Simulation summary

We ran r2SCAN meta-GGA on La7Rh3 (space group P63mc) and found that its formation enthalpy is -0.57 eV per atom.
When KCN (space group No. 9) is calculated with r2SCAN meta-GGA, the net magnetization is 0.00 μB/atom.
When KNi2TeSe (space group No. 123) (double counting: fixed, kelvin: 600) is calculated with PBEsol+DMFT at 600 K with a fixed double counting, the DMFT magnetic-ion character of the band-edge states (lesser of the two edge values, 0 if there is no gap or a broad band defines it) is 0.0 %.
When KSbTeO6 (space group No. 74) is calculated with r2SCAN meta-GGA, the net magnetization is 0.00 μB/atom.
We ran GGA-PBE on Nb7B4C4 (space group No. 71) and found that its atomic volume is 11.0 Å³ per atom. When Nb7B4C4 (Immm) is measured, the volume is 10.91 Å³/atom (diffraction).
When intermetallic MgHfOsSn (space group No. 216) is calculated with r2SCAN meta-GGA, the formation enthalpy is -0.26 eV per atom.
When CsAuS (cesium gold sulfide) (space group No. 63) is calculated with r2SCAN meta-GGA, the atomic volume is 34.0 Å³ per atom.
When NiGe (nickel germanide) (space group No. 129) is calculated with r2SCAN meta-GGA, the bulk modulus K is 150 GPa.